DFT results

Calculations on Sb substituting for Se in LiH2SeI in Pmma (1 in 8) with r²SCAN yield a substitutional energy of 1.9 eV.

Calculations on the LaY4Se5 (11-20) surface in R-3m, #166 (8.1 Å thin film) with r²SCAN yield an average nearest-neighbour interatomic distance of 2.838 Å, a slab thickness between the outermost nuclei of 6.438 Å and a shortest interatomic distance d_min of 2.752 Å.

Calculations on the CoAuCu4Sn6 (10-10) surface in P-3m1, #164 (7.1 Å thin film) with HISS (remark: doubtful: it includes the strain energy of another functional's geometry) yield a surface energy of 1.0 J/m^2.

With r²SCAN, we obtain for the point defect Au_Cu in CaCu2O4 in I41/a, #88 (1 in every 8 substituted) a unit cell dimension a of 5.754 Å, a unit cell dimension c of 9.523 Å, a ⟨dNN⟩ (dopant site, 4-fold coordination) of 1.986 Å and a relative change in volume per atom of 2.335 %.

Calculations on the neutral point defect Te_As in La2AsTe in R-3m, #166 (28-atom supercell, referenced to the pure elements) with HSE06 (remark: doubtful: it includes the strain energy of another functional's geometry) yield a ΔEf of 0.1 eV.

With HSE06, we obtain for the point defect Lu_W in monoclinic magnesium tungstate (1 in every 8 substituted) a theoretical largest gap near EF of 2.250 eV, a theoretical electronic gap between occupied and empty levels of 1.831 eV, a net magnetic moment of the simulation cell (spin only) of 3 Bohr magnetons and a max. atomic spin moment ms of 0.807 Bohr magnetons. In experiments on undoped MgWO4 (P2/c), the band gap is 4.95 eV (77 K, excitation threshold of thermally stimulated luminescence).

Calculations on Ru substituting for Bi in Bi2O2Se in I4/mmm (1 in 18) with r2SCANh (remark: doubtful: the run may have ended in a false, metastable or unconverged electronic or spin state) yield a theoretical largest gap near EF of 0.652 eV, a theoretical electronic gap between occupied and empty levels of 0.000 eV, a net magnetic moment of the simulation cell (spin only) of 1 Bohr magnetons and a max. atomic spin moment ms of 1.133 Bohr magnetons.

Calculations on the neutral point defect H_i in In5NAs4 in I-4, #82 (30-atom supercell, referenced to the pure elements) with rev-vdW-DF2 (remark: doubtful: it includes the strain energy of another functional's geometry) yield a ΔEf of 0.9 eV.

Calculations on the neutral point defect Au_Cu (site 1 of 5) in AuCu5Sn3Bi3 in P3m1, #156 (36-atom supercell, referenced to the pure elements) with r²SCAN yield a ΔEf of -0.3 eV.

With r2SCAN-L, we obtain for NbCrN in P4/nmm an average DOS within approximately ±0.2 eV of the Fermi level of 0.398 states/eV per atom.

With LDA, we obtain for Pd substituting for Si in Si2CN4 in Pc (1 in 8) (remark: doubtful: it includes the strain energy of another functional's geometry) a substitutional energy of 7.5 eV.

Calculations on the point defect Pb_Bi in Ba2Bi in I4/mmm, #139 (1 in every 10 substituted) with PBEsol yield a substitutional energy of 0.9 eV.

With rVV10, we obtain for a sheet of ScHfTe4 in P2/m (3 layers) an average DOS within approximately ±0.2 eV of the Fermi level of 0.383 states/eV per atom.

With HSE06, we obtain for the Pd4CuAl3 (110) surface in P4/mmm, #123 (6.4 Å thin film) a workfunction of 4.8 eV.

Calculations on the Li2UN2 (11-20) surface in P-3m1, #164 (8.6 Å thin film) with LDA+SOC yield a net magnetic moment μ of 0.2 μB per atom.

Calculations on Al substituting for Fe in L12 FePd3 in Pm-3m (1 in 8) with PBEsol+DMFT yield a largest persistent d-electron local moment in the paramagnet of 3.016 Bohr magnetons and a maximum short-time (τ = 0) d-shell moment of 3.124 Bohr magnetons.

Calculations on a neutral Ni vacancy (site 1 of 3) in CoNi2Al3 in P4/mmm (48-atom cell) with optPBE-vdW (remark: doubtful) yield a net magnetic moment of the simulation cell (spin only) of 1.821 Bohr magnetons.

With MACE-MPA-0 (machine-learned potential), we obtain for Ga2Al3BSb6 in Cm a transverse elastic wave velocity in the polycrystal of 2.262 km/s and a Debye characteristic temperature from elastic data of 248.2 K.

Calculations on Mg5S4Se in I4/mmm with SG4 yield an E_form of -1.4 eV atom⁻¹.

With HSE06, we obtain for germylrubidium (RbGeH3) in P21/m, #11 an average distance from Rb to its 9 nearest neighbors of 3.056 Å.

With PET-OMAD-S (machine-learned potential), we obtain for Pt5PdGe2Si in Amm2 a compression modulus of 205 GPa.

Calculations on Fe12Ga3Ge in Imm2, #44 with PBEsol yield an E_form of -0.1 eV atom⁻¹.

With HSE06, we obtain for InAl2P2Sb in P3m1, #156 (remark: doubtful: the average over energy may be far from the value at the Fermi level itself, and can even change the other way) an average DOS within approximately ±0.4 eV of the Fermi level of 0.051 states/eV per atom.

Calculations on the neutral point defect C_Si in CeCr2CSi2 in P4/mmm, #123 (24-atom supercell) with HSE06 yield an average DOS within approximately ±0.4 eV of the Fermi level of 0.570 states/eV per atom.

Calculations on V6MoWMn8 in Fmmm, #69 with r²SCAN yield a D_calc of 8.806 g cm⁻³, an average nearest-neighbour interatomic distance of 2.475 Å, a unit cell dimension a of 5.785 Å, a unit-cell parameter b of 8.183 Å, a unit cell dimension c of 16.33 Å and an average distance from W to its 8 nearest neighbors of 2.521 Å.

Calculations on GdVO4 in I41/amd with PBEsol yield a max. atomic spin moment ms of 6.811 Bohr magnetons.

With BEEF-vdW, we obtain for the neutral point defect V_Al in La2AlSi2 in P4/mbm, #127 (30-atom supercell, referenced to the pure elements) (remark: doubtful: it includes the strain energy of another functional's geometry) a ΔEf of 1.3 eV.

With HSE06, we obtain for S substituting for N (site 1 of 2) in IrN2 in P21/c (1 in 32) a theoretical largest gap near EF of 0.632 eV and a theoretical electronic gap between occupied and empty levels of 0.000 eV.

Calculations on the Sr2MgIn2 (100) surface in P4/mbm, #127 (11.9 Å thin film) with r2SCAN+D3(BJ) yield a surface energy of 0.7 J/m^2.

With r²SCAN, we obtain for Ba2Mn2As2O in C2/m a unit cell dimension a of 12.04 Å, a unit-cell parameter b of 4.200 Å and a unit cell dimension c of 7.530 Å.

Calculations on the KClF6 (11-20) surface in R-3, #148 (3.7 Å thin film) with PBEsol yield a surface energy of 0.1 J/m^2.

Calculations on EuPt2 in Fd-3m, #227 with PBEsol yield a volume per atom of 19 A^3/atom. When it is measured, the volume is 19.25 Å³/atom (diffraction).